Computed values

In the lab, bulk Al2O3 (θ, C2/m) shows a band gap of 7.4 eV. At the r²SCAN level, the (1 0 0) face of theta-Al₂O₃ (5.8 Å slab) shows a theoretical band gap of 4.90 eV.
According to PBEsol, a slab model of the (100) surface of ordered W₀.₅Mo₀.₅Si₂ (approximately 8 Å in thickness, {001}-oriented in the parent tetragonal frame, arsenic in place of the outermost silicon) has a mean distance to the nearest neighbour of 2.613 Å, a height between the outermost atoms of 6.774 Å and a distance from a replaced site to the nearest atom of the rest of the film of 2.672 Å.
According to LDA, MgPbSSe [R3m] has a hole mass (harmonic mean over directions) of 0.253 m_e.
According to HSE06@PBE, the (112̄0) face of TlYS₂ [R3̄m] (7.9 Å slab) has an ionization potential of 5.21 eV.
At the SCAN level, a two-dimensional structure of Bi₃SbTe₆ shows an ionization potential of 5.35 eV.
According to vdW-DF2, the (001) surface of clinopyroxene MgGeO3 [C2/c] (5.1 Å film) has an electron affinity of 4.10 eV.
According to PBE0@PBE, Na₂SeO₄ [Fddd] has a theoretical band gap of 6.02 eV.
In the lab, MoS2 (P63/mmc) shows an electron affinity of 4 eV. According to r²SCAN+rVV10, a two-dimensional structure of 3R-MoS₂ (1-layer) has an electron affinity of 4.36 eV.
At the PBE level, Mg₃Cd₃Zn₆Se₁₁S [P31m] (remark: doubtful: it includes the strain energy of another functional's geometry) shows an energy of mixing from MgCdZn2S4 and MgCdZn2Se4 in the P3m1 structure of 4.629 meV/atom.
According to PBE, the (11-20) surface of Zn5SeTe4 [R3m] (4.2 Å film) has an electron affinity of 2.67 eV.
According to rigid-ion Morse (force field), SnGeSi₄O₁₂ [C2] has a bulk modulus of 26 GPa.
According to revTPSS, the neutral N vacancy in a sheet of ZrNCl (supercell size: 24 atoms) (remark: doubtful) has a work function of 4.49 eV.
At the PBEsol level, ZrSnS₄ [Imma] shows a theoretical widest gap near the Fermi level of 0.313 eV and a theoretical gap between filled and empty levels of 0.313 eV.
According to r²SCAN+rVV10, the (101̄1) face of Co₂Ni₂Cu [R3̄m] (6.4 Å slab) (remark: doubtful: it includes the strain energy of another functional's geometry) has a surface energy of 2.74 J/m².
According to PBEsol, a two-dimensional structure of ordered YCI₀.₇₅Br₀.₂₅ (remark: doubtful: it includes the strain energy of another functional's geometry) has an energy of mixing from YCBr and YCI as such sheets of 1.342 meV/atom.
In the lab, MgTa2O6 (P42/mnm) shows an optical gap of 4.28 eV (at an unstated temperature, from the absorption edge in transmission, on a single crystal). According to PBE, MgTa2O6 [P42/mnm] has a theoretical band gap of 2.95 eV.
At the PBE level, the (112̄0) face of Nb₂C [P3̄m1] (4.7 Å slab) shows a work function of 3.40 eV.
At the LDA level, N-site C (site 2 of 2) in β-Si₃N₄ (12.5% C doping) (remark: doubtful) shows a net spin moment of the cell of 0.111 μB and a largest spin moment on one atom of 0.082 μB.
At the PBEsol level, Si-site Sb in LaRu₂Si₂ [I4/mmm] (25% Sb doping) shows a lattice constant a of 4.256 Å, a lattice constant c of 10.13 Å, a mean distance from the doped site to its 4 nearest neighbours of 2.566 Å and a change in volume per atom of 5.707 %.
According to LDA, the (110) surface of Fe3CoB2 [Fmm2] (8.8 Å film) has a mean distance to the nearest neighbour of 2.033 Å, a distance between the film's outermost nuclei of 8.021 Å and a shortest distance between two atoms of 1.927 Å.
At the PBE level, the (1 0 0) face of ScNbB₂ [Pmn2₁] (7.9 Å slab) shows a mean distance to the nearest neighbour of 2.062 Å, a distance between the film's outermost nuclei of 6.695 Å and a shortest distance between two atoms of 1.730 Å.
Experiment gives bulk MgB2 (P6/mmm) a band gap of 0 eV (a metal, no gap). At the vdW-DF-cx level, the (112̄0) face of AlB2-type MgB₂ (6.1 Å slab) shows a theoretical band gap of 0.00 eV.
According to PBEsol, Ga-site Ge (site 2 of 3) in ordered In₀.₅Ga₁.₅BP₃ [P3m1] (site fraction 1/9) has a lattice constant a of 3.648 Å, a lattice constant c of 18.67 Å, a mean distance from the doped site to its 4 nearest neighbours of 2.336 Å and a change in volume per atom of 0.312 %.
At the r²SCAN level, ordered LiTa₀.₅Nb₀.₅O₃ [R3̄] shows a mean electron mass of 0.65 electron masses.
At the r²SCAN level, the (112̄0) face of ordered Zr₀.₅Ti₀.₅N [R3̄m] (6.2 Å slab) shows a work function of 2.79 eV.
At the PBE level, the (1 1 0) face of β-SiC (film thickness: 6.2 Å, termination: H) shows an electron affinity of 2.71 eV.
According to MACE-MPA-0 (machine-learned potential), ordered ZrGe₀.₅Si₀.₅O₄ [I4̄] has an energy of formation of -2.94 eV per atom.
According to PBE, TiCrN₂ [P4/mmm] (remark: doubtful: it includes the strain energy of another functional's geometry) has an energy of formation of -1.18 eV per atom.
According to PBE, Ga2ScAlO6 [Cm] has a theoretical band gap of 3.06 eV.
At the PBE level, the (0 1 0) face of Ge₃SSeTe [Cm] (6.0 Å slab) shows an ionization potential of 5.07 eV.
At the PBE level, SnGe₂S₂O₄ [P1] shows an energy of formation of -0.98 eV per atom.
According to PBE, Na₄Ta₂NbBiO₁₂ [I4/mmm] has a volume of 13.0 Å³ per atom.